compound & symmetry & system & method & remark & result & experiment \\
\hline
NbFeSb & #216 & - & PET-OMat-S (machine-learned potential) & without LO-TO splitting & highest Γ-point phonon frequency 268 1/cm & - \\
ordered Rb0.5Li0.5Au & #123 & - & BLYP & doubtful & Fermi velocity averaged over the Fermi surface 6.145 10⁵ m/s & - \\
Cs2AgInCl6 & Fm-3m & on the lattice of Cs2AgInBr6 & DFT-r2SCAN & - & calculated minimum direct band gap 1.937 eV & - \\
IrPd2NiSi4 & #6 & - & DFT-r2SCAN & doubtful: it includes the strain energy of another functional's geometry & ΔH_f -0.55 eV atom⁻¹ & - \\
2H-SiC & P63mc & -0.75% biaxial strain in the (0001) plane & GW (G0W0 from LDA) & - & calculated energy band gap 3.11 eV & unstrained SiC (2H, P63mc): band gap 3.2 eV \\
Ba3CdP2O & #123 & with the lattice vectors of Ba3ZnP2O & DFT-PBE & - & directionally averaged hole effective mass (harmonic mean) 0.308 m₀ & - \\
In3PSb2 & #156 & with the lattice vectors of In3AsSb2 & DFT-r2SCAN & - & density of states within about 0.2 eV of the Fermi energy 0.034 states/eV per atom & - \\
MoFeSn & #194 & biaxial ε_∥ = -1%, (0001) plane & SCAN & - & density of states within about 0.2 eV of the Fermi energy 0.490 states/eV per atom; maximum local spin moment 2.618 Bohr magnetons & - \\
Al4NPAs2 & #8 & - & DFT-r2SCAN & - & ΔH_f -0.66 eV atom⁻¹ & - \\
Sn11Si & Cm & - & DFT-PBE & - & V/N 35.3 A^3/atom & - \\
YScInN3 & I4mm & - & DFT-PBEsol & - & K_0 178 GPa & - \\
Y2RhZn & P4/mmm & -1.5% biaxial strain in the (001) plane & WC & doubtful & Fermi velocity averaged over the Fermi surface 3.823 10⁵ m/s & - \\
ordered In0.5Ga0.5AlO3 & #146 & ε_[0001] = +2.4%, uniaxial & DFT-PBEsol & - & strain energy 4.579 meV atom⁻¹; uniaxial stress (+ tensile, − compressive) 6.638 GPa & - \\
ordered Sc0.5Ga0.25Al0.25N & #160 & - & DFT-PBE & - & Debye temperature from elastic constants 774.8 K & - \\
L10 NiFe & - & ε_[001] = +1%, uniaxial & DFT-PBEsol & - & magnetic moment 1.59 μB/atom & unstrained Fe0.5Ni0.5 (alloy, Fm-3m): saturation moment per atom 1.65 μB (magnetisation) \\
KCaWNbO6 & F-43m & at 7.5 GPa & DFT-r2SCAN & - & density of states within about 0.2 eV of the Fermi energy 0.224 states/eV per atom & - \\
zincblende GaAs & #216 & - & DFT (LDA) & without LO-TO splitting & highest Γ-point phonon frequency 274 1/cm & highest zone-centre phonon 269.1 cm⁻¹ (polycrystal, 295 K, micro-Raman) \\
YScO3 & #155 & - & DFT-r2SCAN & - & V/N 13.1 A^3/atom & - \\
RbNaSe & #63 & - & WC & without LO-TO splitting & highest Γ-point phonon frequency 255 1/cm & - \\
ordered Mg0.125Zn0.875O & #6 & ε_[010] = +0.8%, uniaxial & r2SCAN+D3(BJ) & - & m_e* 0.21 m₀ & - \\
SnMoS2Se2 & #156 & biaxial ε_∥ = +1.6%, (0001) plane & optB86b-vdW & - & density of states within about 0.2 eV of the Fermi energy 0.236 states/eV per atom & - \\
Au9HgSn2 & #5 & biaxial ε_∥ = +1%, (001) plane & DFT-PBE & - & density of states within about 0.4 eV of the Fermi energy 0.303 states/eV per atom; mean in-plane stress (negative in compression) 0.796 GPa & - \\
Cd3SeTe2 & #156 & - & PET-MAD-S 1.6 (machine-learned potential) & - & V/N 33.1 A^3/atom & - \\
cubic BaZrO3 & - & biaxial ε_∥ = +2%, (111) plane & rigid-ion Morse (force field) & - & V/N 15.1 A^3/atom & unstrained BaZrO3 (Pm-3m): volume 14.73 Å³/atom (diffraction) \\
ordered In0.25Ga0.75Te0.375Se0.625 & #156 & P = 1 GPa & DFT (LDA) & - & calculated energy band gap 0.26 eV & - \\
rocksalt LiCl & - & P = 6 GPa & revPBE+D3(BJ) & - & m_e* 0.41 m₀ & - \\
PtIr3GeSi3 & #6 & ε_[010] = +1.6%, uniaxial & DFT-PBEsol & - & maximum first-shell Si–neighbour separation r_max 2.859 Å; average strain perpendicular to the loading direction -0.528 % & - \\
ordered Sc0.5In0.5N & #166 & biaxial ε_∥ = -2.4%, (0001) plane & WC & - & calculated minimum direct band gap 2.441 eV & - \\
Ba2LaNbO6 & #12 & biaxial ε_∥ = -1%, (001) plane & DFT-PBEsol & - & strain energy 1.899 meV atom⁻¹; mean in-plane stress (negative in compression) -1.774 GPa & - \\
Ta2WC3 & C2/m & +1% biaxial strain in the (001) plane, other dimensions held & DFT-PBEsol & - & density of states within about 0.4 eV of the Fermi energy 0.370 states/eV per atom; strain energy 5.499 meV atom⁻¹; mean in-plane stress (negative in compression) 8.054 GPa & - \\
MnFePtNi & #47 & sheared by +6.75% between the [100] and [010] axes & DFT-PBEsol & - & average distance from each atom to its closest neighbor 2.498 Å; smallest first-neighbour distance of nickel 2.498 Å; maximum first-shell Ni–neighbour separation r_max 2.672 Å & - \\
Nb4VN5 & I4/mmm & - & DFT-PBEsol & - & density of states within about 0.2 eV of the Fermi energy 0.547 states/eV per atom; electron spin polarization in an energy window around E_F 17.98 %; maximum local spin moment 1.198 Bohr magnetons & - \\